Calculations on the (11-20) facet of rhombohedral CdHgSSe (R3m, rhombohedral) (6.4 Å thick) with DFT-PBEsol yield a mean nearest-neighbor separation of 2.517 Å, a slab thickness between the outermost nuclei of 4.668 Å and a shortest interatomic distance of 2.468 Å.
With DFT-PBEsol, we obtain for the (11-20) facet of rhombohedral LiMoC2 (R-3m, rhombohedral) (7.7 Å thick) a density of states N(E) averaged over approximately EF ± 0.2 eV of 0.273 states/eV per atom.
With PBEsol0, we obtain for GeTiO4 (P321) a calculated E_gap of 6.3 eV.
Calculations on the (010) facet of monoclinic LiCoF4 (P21/c, monoclinic) (7.2 Å thick) with DFT (r2SCAN) (remark: not the ground state) yield an E_vac − E_CBM of 7.1 eV.
Calculations on the (100) facet of orthorhombic ordered Ta0.5Nb0.5P (Imm2, orthorhombic) (10.0 Å thick) with hybrid DFT (HSE06) yield a work function Φ of 4.9 eV.
With PBE+D3(BJ), we obtain for phosphorus incorporated on the oxygen sublattice in orthorhombic AlOCl (Pmmn, orthorhombic) (1 out of 8) a total spin magnetic moment of the cell of 0.999 μ_B and a highest spin magnetic moment among all atomic sites of 0.294 μ_B.
Calculations on a neutral hafnium monovacancy (6-fold site) in rhombohedral HfGe2N4 (R3m, rhombohedral) (28-atom supercell, elemental reference states) with DFT-PBEsol yield an E_form of 11.0 eV.
Calculations on Pd substituting for Ni in Ni (Fm-3m) (1 in 27) with PET-OMat-S (machine-learned potential) yield a substitutional energy of 0.2 eV.
Calculations on a neutral aluminum monovacancy in rhombohedral ZnCdGaAl3O8 (R3m, rhombohedral) (28-atom supercell) with r2SCAN+rVV10 yield a total spin magnetic moment of the cell of 3 μ_B and a highest spin magnetic moment among all atomic sites of 0.536 μ_B.
Calculations on the (10-10) facet of hcp Al (7.4 Å thick) with DFT-PBEsol (remark: doubtful: it includes the strain energy of another functional's geometry) yield a γ_surf of 1.0 J/m². Measurements on Al (fcc, Fm-3m) find a mean surface energy of 1.14 J/m².
Calculations on rhombohedral Ta2CS (R-3m, rhombohedral) with DFT (r2SCAN) yield a density of states N(E) averaged over approximately EF ± 0.2 eV of 0.359 states/eV per atom and a Fermi-surface average of vF of 5.551 10⁵ m/s.
With DFT-PBEsol, we obtain for indium incorporated on the silicon sublattice in cubic Mg2SiO4 (Fd-3m, cubic) (1 out of 4) a unit-cell parameter a of 8.245 Å, an average nearest-neighbor distance at the 4-coordinate dopant site of 2.022 Å and a per-atom volume change ΔV/V0 of 6.354 %.
With DFT (LDA), we obtain for the (0001) facet of hexagonal ScSn3 (P63/mmc, hexagonal) (5.6 Å thick) a work function Φ of 4.4 eV.
Calculations on the (010) facet of orthorhombic ordered W0.2Mo0.8 (Fmmm, orthorhombic) (8.8 Å thick) with DFT (LDA) yield a mean nearest-neighbor separation of 2.634 Å, a slab thickness between the outermost nuclei of 6.480 Å and a shortest interatomic distance of 2.625 Å.
With DFT-PBEsol, we obtain for tungsten incorporated on the vanadium sublattice in VO2(R) (1 out of 8) a density of states N(E) averaged over approximately EF ± 0.4 eV of 0.496 states/eV per atom, an electron spin polarization in an energy window around EF of 66.61 %, a total spin magnetic moment of the cell of 8.865 μ_B and a highest spin magnetic moment among all atomic sites of 1.258 μ_B.
Calculations on the (11-20) facet of trigonal Mg2Sb3 (P-3m1, trigonal) (7.2 Å thick) with PET-MAD-S 1.6 (machine-learned potential) yield a γ_surf of 0.4 J/m².
Calculations on monoclinic Pd2Au3 (C2/m, monoclinic) with DFT-PBEsol (remark: doubtful) yield a density of states N(E) averaged over approximately EF ± 0.2 eV of 0.419 states/eV per atom.
Calculations on gallium incorporated on the aluminum sublattice (next to 8 Al, 1 Nb and 3 Ti) in monoclinic TiNbAl6 (C2/m, monoclinic) (1 out of 18) with DFT-PBEsol yield a substitutional energy of 0.0 eV.
With HSE03, we obtain for a neutral Sb-on-Ga antisite (next to 4 As) in Ga3AlAs3Sb (Pm) (32-atom cell) a calculated ε(lowest unoccupied) − ε(highest occupied) of 0.129 eV.
With DFT-PBE, we obtain for cubic ordered Sc0.25Al0.75N (Pm-3m, cubic) a bulk elastic modulus of 228 GPa.
With MACE-MPA-0 (machine-learned potential), we obtain for BaSrHf2O6 (Amm2) an elastic Debye temperature θD of 464.4 K.
With DFT-PBE, we obtain for N-phase NaNbO3 a volume of 12 A^3/atom. In experiments on NaNbO3 (R3c), the volume is 11.93 Å³/atom (84 K, diffraction).
With DFT-PBEsol, we obtain for a neutral O vacancy in alpha-cristobalite SiO2 (P41212) (24-atom cell) a mean outward relaxation of the nearest neighbours around the defect of -0.298 Å and a maximum host-atom displacement Δr_max of 0.832 Å.
With DFT-PBE, we obtain for the (11-20) surface of theta-TaN (P-6m2) (4.4 Å film) a work function Φ of 4.2 eV. Experimentally, TaN (phase not stated) has a work function of 4.3 eV (film, approximate, gate metal).